Calculated properties

As measured, VSi2 (P6222) has a shear modulus of 142 GPa and a Young's modulus of 342.6 GPa (single crystal, Hill average of measured single-crystal elastic constants). Within GGA-PBEsol, tetragonal vanadium disilicide (I4/mmm) is found to have a shear modulus of 136 GPa and a Young's modulus of 329 GPa.
tetragonal ScSbO4 (I-4m2) was studied in r²SCAN, where its shear modulus equals 62 GPa and its Young's modulus equals 164 GPa.
tetragonal BaPd2CdSn (P4/nmm) was studied in r²SCAN, where its shear modulus equals 19 GPa and its Young's modulus equals 52 GPa.
orthorhombic Y4BS3 (Cmmm) was studied in GGA-PBEsol, where its shear modulus equals 63 GPa and its Young's modulus equals 154 GPa.
Within r2SCAN+rVV10, monoclinic arsenic telluride (P21/c) is found to have a shear modulus of 13 GPa and a Young's modulus of 31 GPa.
rhombohedral LaCu2CmO4 (R-3m) was studied in r2SCAN+U, where its shear modulus equals 27 GPa and its Young's modulus equals 75 GPa.
tetragonal NaAcS2 (I41/amd) was studied in r2SCAN+rVV10, where its shear modulus equals 25 GPa and its Young's modulus equals 64 GPa.
monoclinic Be2Mn2Al3Rh5Se16 (P2/m) was studied in r²SCAN, where its shear modulus equals 41 GPa and its Young's modulus equals 106 GPa.
MgZr3CN3 (Pm-3m) was studied in r²SCAN, where its shear modulus equals 179 GPa and its Young's modulus equals 428 GPa.
Within r²SCAN, cubic Ta7W (Im-3m) is found to have a shear modulus of 72 GPa and a Young's modulus of 194 GPa.
triclinic hafnium titanate (P-1) was studied in r2SCAN+rVV10, where its shear modulus equals 73 GPa and its Young's modulus equals 193 GPa.
Within r²SCAN, tetragonal BaCaLa2O2F6 (P4mm) is found to have a shear modulus of 40 GPa and a Young's modulus of 105 GPa.
trigonal NaLi2In3Se3S3 (P31m) was studied in r2SCAN+rVV10, where its shear modulus equals 25 GPa and its Young's modulus equals 65 GPa.
Within r²SCAN, rhombohedral HgZnTi2O6 (R3) is found to have a shear modulus of 66 GPa and a Young's modulus of 174 GPa.
tetragonal KBeAlAs2 (I-4m2) was studied in r2SCAN+rVV10, where its shear modulus equals 25 GPa and its Young's modulus equals 61 GPa.
Within r²SCAN, CaAl2C2 (Pnma) is found to have a shear modulus of 99 GPa and a Young's modulus of 240 GPa.